{"compound": "LaPdBi₂(100) surface", "space_group": "P4/nmm, No. 129", "system": "9.3 Å slab", "method": "r2SCAN+SOC", "density of states within about 0.2 eV of the Fermi level [states/eV per atom]": 0.632}
{"compound": "SrPdO3", "space_group": "Cmcm", "method": "LDA", "volume [Å³ per atom]": 11.7}
{"compound": "HfZrBiSb", "system": "(11-20) film, about 10 Å thick, with As for the outermost Bi", "method": "PBEsol", "calculated band gap [eV]": 0.00}
{"compound": "HfV2MoO10", "space_group": "Pmn21", "system": "Sn substituting for V (site 2 of 2), 1 in 4", "method": "r2SCAN0", "calculated gap between filled and empty levels [eV]": 3.554, "net spin moment of the cell [μB]": 1, "largest spin moment on one atom [μB]": 0.850}
{"compound": "HfZrRuRh", "space_group": "F4̄3m, No. 216", "method": "HSE06", "density of states within about 0.4 eV of the Fermi level [states/eV per atom]": 0.648}
{"compound": "Zn₃S₂Te(112̄0) surface", "space_group": "P3m1, No. 156", "system": "5.9 Å slab", "method": "r2SCAN", "ionization potential [eV]": 5.88}
{"compound": "Hf₂Ti₄NbN₇", "space_group": "I4mm, No. 107", "system": "zirconium on the titanium site (site 4 of 4), 25% Zr-doped", "method": "LDA", "density of states within about 0.4 eV of the Fermi level [states/eV per atom]": 0.411}
{"compound": "SnSe (tin selenide)", "space_group": "P2₁/m, No. 11", "system": "nanosheet, 2-layer stack", "method": "rVV10", "remark": "doubtful: the cells may differ in a second way, such as a distortion that only some of them made, so their differences needn't come from the stated change", "ionization potential [eV]": 4.56, "experiment": "SnSe (orthorhombic (GeS-type, Pnma)): ionisation energy 4.92 eV ((100) face, XPS secondary cut-off)"}
{"compound": "CeRh₂Ge₂(100) surface", "space_group": "I4/mmm, No. 139", "system": "4.1 Å slab", "method": "PBEsol", "mean distance to the nearest neighbour [Å]": 2.524, "distance between the film's outermost nuclei [Å]": 3.156, "shortest distance between two atoms [Å]": 2.452}
{"compound": "wurtzite-stannite MgCu₂SiSe₄", "system": "bismuth on the silicon site, 1-in-4 replacement", "method": "HSE06", "calculated widest gap near the Fermi level [eV]": 1.314, "net spin moment of the cell [μB]": 1, "largest spin moment on one atom [μB]": 0.134}
{"compound": "CoPt₃Ni₂(100) surface", "space_group": "C2/m, No. 12", "system": "12.9 Å slab", "method": "PBEsol+SOC", "density of states within about 0.2 eV of the Fermi level [states/eV per atom]": 1.448, "largest spin moment on one atom [μB]": 1.923, "largest orbital moment on one atom, in size [μB]": 0.122}
{"compound": "CuCoCr₄S₈", "space_group": "F4̄3m, No. 216", "system": "neutral copper interstitial, simulation box of 28 atoms", "method": "rMS-RPBEl", "density of states within about 0.4 eV of the Fermi level [states/eV per atom]": 0.263, "spin polarisation near the Fermi level [%]": 58.95, "net spin moment of the cell [μB]": 28.99, "largest spin moment on one atom [μB]": 3.041}